formula	symmetry	case	observed	theory	remark	result
MnFeCo3Pt3	R-3m	-	-	PET-OMat-S (machine-learned potential)	without LO-TO splitting	highest optical phonon frequency at Γ 271 cm^-1
Sn2CSi2	R3m	-	-	SevenNet-0 (machine-learned potential)	-	bulk modulus B0 57 GPa
HgCd7S6Te2	P3m1	-	-	DFT (PBEsol)	-	theoretical bandgap energy 0.00 eV
Pd6Ge2Si	P-6	-	-	DFT (r2SCAN)	-	a-axis lattice constant 6.602 Å; cell length c 3.540 Å; mass per unit volume 10.09 g/cc; mean nearest-neighbour distance 2.482 Å; distance from silicon to the closest atom in its first coordination shell 2.467 Å; maximum first-shell bond length around silicon 2.561 Å
ordered Ga0.75Al0.25As0.75Sb0.25	P3m1	(10-10) biaxial strain, ε = -2.4%	-	PET-OMat-S (machine-learned potential)	-	volume per atom 24.6 Å³ per atom
Ba2ZrTiO6	Fm-3m	-	Ba2ZrTiO6 (alloy, Pm-3m): band gap 3.3 eV (diffuse reflectance)	DFT (PBE)	-	theoretical bandgap energy 2.39 eV
t-ZrO2	-	under uniaxial strain of +3% in the [001] direction	unstrained ZrO2 (tetragonal, P42/nmc): band gap 5.8 eV	DFT (PBEsol)	-	theoretical bandgap energy 4.09 eV
SbFeO3	R3m	+1.5% uniaxial strain along [0001]	-	DFT (r2SCAN)	-	volume per atom 13.2 Å³ per atom
Cu2Sb-type Fe2As	-	(001) biaxial strain, ε = +1.5%	-	DFT (PBE)	-	relative change in the (001) interplanar spacing -1.170 %
Ti4W3IrSi8	Pm	at a pressure of 4 GPa	-	DFT (PBEsol)	-	volume per atom 13.8 Å³ per atom
Li2TaAsO6	P4/m	-	-	DFT (PBE)	-	mass per unit volume 5.776 g/cc; mean nearest-neighbour distance 1.968 Å; a-axis lattice constant 5.214 Å; cell length c 3.867 Å; average distance from the As site to its 6 nearest neighbors 1.866 Å
Ti2CrMoAl12	P4/mmm	under uniaxial strain of +1.5% in the [100] direction	-	DFT (PBEsol)	-	cell length c 16.69 Å; mass per unit volume 3.900 g/cc; mean nearest-neighbour distance 2.690 Å; distance from molybdenum to the closest atom in its first coordination shell 2.690 Å; maximum first-shell bond length around molybdenum 2.864 Å; average transverse strain -0.422 %
MnWO4	P2/c	spins ferromagnetic	MnWO4 (P2/c): volume 11.58 Å³/atom (diffraction)	DFT (PBEsol)	-	volume per atom 11.2 Å³ per atom
NbMo2ReS8	P3m1	(0001) biaxial strain, ε = -1.5%	-	DFT-LDA	doubtful	max. atomic spin moment ms 0.005 μ_B
NaLiGa2Te4	P-421m	-	-	PET-MAD-S 1.6 (machine-learned potential)	doubtful: it relaxed to a cell whose proportions differ from the given one's by over 8%	Hill-averaged shear modulus GH 6.71 GPa; Young's modulus (Voigt–Reuss–Hill average) 18.54 GPa; highest zone-center phonon frequency of the computed cell 313.0 cm^-1; energy relative to the I-4 ordering 108.3 meV/atom; νH 0.382; isotropic aggregate VP 2.840 km s⁻¹
MgZn2O3	Cm	(010) biaxial strain, ε = -1%	-	DFT (PBE)	-	electron band mass 0.22 m_e
15R-ZnS	-	-	ZnS (phase not stated): electron mass 0.28 m_e (300 K)	DFT-LDA	-	electron band mass 0.15 m_e
TiSiC2	P3m1	-	-	PBE+D2	-	lowest zone-centre optic mode frequency (negative when imaginary) 194.4 cm^-1
Cr2Fe2Ni	Fmm2	-	-	DFT (PBE)	-	net magnetic moment μ 0.90 μB per atom
Cr2O3	R-3c	(11-20) biaxial strain, ε = +1%	unstrained Cr2O3 (eskolaite, R-3c): density 5.21 g/cm³ (298 K); unstrained Cr2O3 (hexagonal, R-3c): a = 4.954, c = 13.584 Å	DFT (PBEsol)	-	a-axis lattice constant 4.871 Å; cell length c 13.87 Å; mass per unit volume 5.368 g/cc; mean nearest-neighbour distance 1.943 Å; distance from oxygen to the closest atom in its first coordination shell 1.942 Å; maximum first-shell bond length around oxygen 2.009 Å
K2BiCPO7	P21/m	-	-	HSE06@PBE	-	theoretical minimum direct energy gap 5.360 eV
PtNiCu6	P4/mmm	-	-	DFT (PBEsol)	without LO-TO splitting	highest optical phonon frequency at Γ 292 cm^-1
rutile FeF2	-	-	ordered moment 4.05 μB (rutile, powder, for Fe, neutron diffraction)	DFT (r2SCAN)	-	max. atomic spin moment ms 3.683 μ_B
Se	C2/m	at a pressure of 1 GPa	Se (grey (trigonal), P3121) at ambient pressure: band gap 1.8 eV	PBE+D3(BJ)	-	theoretical bandgap energy 0.00 eV